| formula | space group | case | theory | remark | result | experiment |
|---|---|---|---|---|---|---|
| MgSn<sub>2</sub>SSe<sub>2</sub> | P-3m1, No. 164 | Cl dopant on a S site, 1 in 4 | DFT (PBE) | doubtful | energy of substitution 0.22 eV | - |
| VP<sub>2</sub>O<sub>7</sub> | P2<sub>1</sub>, No. 4 | - | r2SCAN meta-GGA | - | volume per atom 12.6 A^3/atom | volume = 12.38 Å³/atom (diffraction) |
| rock-salt PbSe | Fm-3m | - | DFT (PBE) | - | ΔE<sub>f</sub> -0.57 eV per atom | formation enthalpy = -24.6 kcal/mol (clausthalite) |
| γ-stannous fluoride(1 0 1) surface | - | 8.6 Å film | DFT (PBEsol) | - | z<sub>max</sub> − z<sub>min</sub> of the slab's atomic positions 7.357 Å | - |
| TiGeO<sub>4</sub>(1 0 0) surface | Pmn2<sub>1</sub>, No. 31 | 8.7 Å film | HSEsol | - | computed direct band gap 3.847 eV | - |
| LaBC | I4mm, No. 107 | Ca dopant on a La site, 1 in 8 | LAK | doubtful: it includes the strain energy of another functional's geometry | energy of substitution 1.87 eV | - |
| InGaAl2As2Sb2 | Fmm2 | - | PBE+D3(BJ) | - | volume per atom 27.3 A^3/atom | - |
| YTeF(1 0 0) surface | P4/nmm, No. 129 | 10.1 Å film | PBE0@PBE | - | computed direct band gap 2.447 eV | - |
| ordered Sc<sub>0.25</sub>Al<sub>0.75</sub>N | Pm-3m, No. 221 | O dopant on a N site (next to 6 Al), 6.25% O | HSE06 hybrid DFT | doubtful | net magnetic moment of the simulation cell (spin only) 0.000 μB; largest single-site spin moment (m<sub>max</sub>) 0.000 μB | - |
| 4H-silver(0001) surface | P6<sub>3</sub>/mmc, No. 194 | 4.8 Å film | r2SCAN meta-GGA | doubtful | average DOS within approximately ±0.2 eV of the Fermi level 0.283 states/eV per atom | - |
| La<sub>4</sub>Ti<sub>5</sub>Te<sub>3</sub>O<sub>24</sub> | P1, No. 1 | neutral missing Ti atom (site 1 of 5), 36-atom cell, from the pure elements | r2SCAN meta-GGA | doubtful: it includes the strain energy of another functional's geometry | formation energy E<sub>f</sub> 11.72 eV | - |
| ZrSnS<sub>2</sub>Se<sub>2</sub> | Pm, No. 6 | As dopant on a Se site (next to 2 Sn and 1 Zr), 1 in 8 | PBE+D3(BJ) | - | unit cell dimension a 5.721 Å; b 3.715 Å; lattice constant c 6.675 Å; average distance from the impurity site to the 3 nearest atoms 2.765 Å; relative change in volume per atom -0.957 % | - |